How well do first-principles methods describe LiBiF6 (R-3)?

Lattice constant c
- calculated, PBE: 14.19 Å
- calculated, PBEsol: 14.05 Å
- experiment: 13.99 Å (diffraction)

Volume
- calculated, LDA: 12 Å³/atom
- calculated, optB88-vdW: 12.57 Å³/atom
- calculated, PBE: 15.26 Å³/atom
- calculated, MACE-MPA-0 (machine-learned potential): 15.4 Å³/atom
- calculated, r2SCAN+rVV10: 12.57 Å³/atom
- calculated, r2SCAN: 13.2 Å³/atom
- calculated, WC: 14.51 Å³/atom
- calculated, PET-MAD-S 1.6 (machine-learned potential): 13.17 Å³/atom
- calculated, PET-OMat-S (machine-learned potential): 15.05 Å³/atom
- calculated, HSE06+D3: 13.2 Å³/atom
- calculated, AM05: 13.1 Å³/atom
- calculated, PBEsol: 13.64 Å³/atom
- experiment: 13.55 Å³/atom (diffraction)

Lattice constant a
- calculated, PBEsol: 5.187 Å
- calculated, PBE: 5.38 Å
- experiment: 5.181 Å (powder XRD)
- experiment: 5.18 Å (powder)